Calculated properties

Ti4CN (#14) by isotropic Eliashberg theory in r2SCAN => isotropic Eliashberg Tc 0.2 K
Bi12AlO20 (#197) by r2SCAN+rVV10 => calculated VBM–CBM gap 0.00 eV
BeSnP2 (I-42d) by Boltzmann equation in r2SCAN => r2SCAN BTE coherent share of κ_lat at 300 K 0.39 %, κL,max/κL,min at 300 K (r2SCAN, BTE) 1.12, lattice thermal conductivity along the least conductive direction at 300 K (BTE, r2SCAN) 32.99 W/m-K, r2SCAN average phonon linewidth-to-frequency ratio at 300 K 0.3 %, mean κ_lat at T = 300 K obtained by solving the phonon Boltzmann equation with r2SCAN force constants 35.58 W/m-K
Cu2BeSiTe4 (#121) by Boltzmann equation in r2SCAN+rVV10 => r2SCAN BTE coherent share of κ_lat at 300 K 0.53 %, κL,max/κL,min at 300 K (r2SCAN, BTE) 1.29, lattice thermal conductivity along the least conductive direction at 300 K (BTE, r2SCAN) 12.27 W/m-K, mean phonon Γ/ω at 300 K (r2SCAN BTE) 0.86 %, isotropically averaged lattice contribution to the thermal conductivity at 300 K (vdW-corrected r2SCAN) 14.64 W/m-K
Sc2GeTe4 (#12) by derived from AMSET without the carriers' screening of phonons (r2SCAN's bands fitted to HSE06's, with spin-orbit coupling), and from the phonons' Boltzmann equation (r2SCAN+rVV10) => maximum figure of merit zT under electron doping at 300 K based on the computed lattice thermal conductivity 0.285
As4Te3 (#166) by r2SCAN+rVV10 => density 6.22 g/cm³, formation energy ΔEcp relative to the most competing phases 42 meV/atom, crystal binding energy relative to isolated atoms 2.78 eV atom⁻¹, total DOS at the Fermi energy 0.05 per eV per atom
LuWN2 (P-1), (010) surface by r2SCAN+rVV10 => γ_surf 2.24 J/m^2
YNi3Si2 (C2/m), (11-3) surface by r2SCAN meta-GGA => work function 4.27 eV
YCuSb2 (#129) by r2SCAN+rVV10, for the best-conducting or the mean polarisation (remark: above a zero of ε1 at 2.12 eV that is too damped to count) => energy of the lowest-lying plasmon mode for the most conducting or the mean polarization 15.25 eV
MgAl2GeN4 (I-42m), temperature: 300, mass of: Ge, mass: 118.7 by Boltzmann equation in r2SCAN, with Ge's mass set to 118.7 => directionally averaged κL at 300 K from the r2SCAN phonon BTE with one element's mass altered 77.41 W/m-K, maximum directional κL at 300 K from the r2SCAN phonon Boltzmann transport equation with one element's mass modified 79.17 W/m-K, κ_lat along the lowest-conductivity axis (T = 300 K, BTE, r²SCAN, mass of one atomic species changed) 73.90 W/m-K, lattice thermal conductivity anisotropy κ_max/κ_min at 300 K with one element's mass changed (BTE, r2SCAN) 1.07, κ_lat (avg., isotopically pure, 300 K, r2SCAN-BTE, mass of one element modified) 89.41 W/m-K, average frequency-normalised phonon broadening at 300 K from Boltzmann transport in r2SCAN with a modified mass for one element 0.26 %
Ca2ZnO3 (#164) by Boltzmann equation in r2SCAN => r2SCAN BTE coherent share of κ_lat at 300 K 15.89 %, κL,max/κL,min at 300 K (r2SCAN, BTE) 1.86, lattice thermal conductivity along the least conductive direction at 300 K (BTE, r2SCAN) 1.92 W/m-K, mean phonon Γ/ω at 300 K (r2SCAN BTE) 5.81 %, mean κ_lat at T = 300 K obtained by solving the phonon Boltzmann equation with r2SCAN force constants 3.02 W/m-K, average lattice thermal conductivity at 300 K for a grain size of 20 nm (r2SCAN) 2.52 W/m-K
BaNiS2 (P4/nmm) by r2SCAN+rVV10 => K0 48 GPa
Cs2SbBr5 (#107) by a photodiode's simulation (drift-diffusion, with HSE06's gap and AMSET on r2SCAN's bands) => bandwidth-efficiency product 0.00 GHz, QE at 355 nm 0.00 %
Ni2Ir (Immm) by r2SCAN meta-GGA => formation energy from the elements 0.02 eV atom⁻¹
ordered Hg0.5Zn0.5SnAs2 (#82) by HSE06+D3 => calculated VBM–CBM gap 0.27 eV
Ni5Cu2Sb (#139) by the Boltzmann equation for a metal (r2SCAN, scaled by Ziman's formula, with PBEsol's spin-orbit correction) => phonon-limited resistivity at 77 K from the Ziman formula (r2SCAN, including any spin-orbit correction) 1.73 μΩ-cm
Cu6ScO8 (Fm-3m) by r2SCAN+U => K0 149 GPa
A15 trivanadium silicide(210) surface (#223) by GGA-PBEsol => work function 4.33 eV [observed: V3Si (A15 (beta-tungsten structure), Pm-3n): work function = 4.4 eV ((001) face, previous measurement quoted)]
LiCu2PS4 (#121) by r2SCAN meta-GGA => κ_lat along the a axis at 300 K from the phonon Boltzmann equation in r2SCAN 4.79 W/m-K, r2SCAN lattice thermal conductivity κL in the b direction at 300 K from the phonon Boltzmann equation 4.79 W/m-K, κL,c(300 K) from DFT (r2SCAN) + phonon BTE 5.36 W/m-K, phonon mean-free-path at a normalised accumulated thermal conductivity of 0.5 at 300 K (Peierls–Boltzmann equation, r²SCAN) 93.9 nm, direction-averaged phonon thermal conductivity of the isotopically pure crystal at 300 K from the Boltzmann transport equation with r2SCAN 5.01 W/m-K, four-phonon contribution to the total scattering rate of heat-carrying phonons at 300 K (BTE, r2SCAN) 14.2 %
ordered ZnTe0.8Se0.2 (#82), non-spin-polarized by r2SCAN+rVV10 => volume 26.9 A^3/atom
Ti8ON3 (#12) by isotropic Eliashberg theory in r2SCAN => isotropic Eliashberg Tc 9.2 K
LaZn3As3 (Pnma) by AMSET without the carriers' screening of phonons (r2SCAN's bands fitted to HSE06's, with spin-orbit coupling) => polar optical phonon (POP) fraction of intrinsic electron scattering at 600 K 99 %, AMSET n-type PF_best/PF_worst at 600 K and the optimal doping for the best axis 4.5, peak n-type thermoelectric power factor S²σ at 600 K along the most favorable axis, from AMSET 17.3 μW/(cm K²), electrical conductivity at an electron concentration of 10¹⁹ cm⁻³ and 600 K (AMSET) 90 S/cm, AMSET carrier mobility at an n-type doping level of 10¹⁹ cm⁻³ and T = 600 K 56 cm²/(V s)
Zn3WN4 (#31) by at 0 K, r2SCAN+rVV10 => max. clamped EO coefficient rij 1.79 pm/V, highest clamped EO figure of merit n³r 30.4 pm/V, clamped (n³r/ε)_max with ε along the field 2.33 pm/V
HgP2 (#194) by HSE06, on the structure from r2SCAN+rVV10, of the electrons alone, at long wavelengths => HSE06-calculated refractive-index anisotropy Δn 1.018, n_HSE06 4.429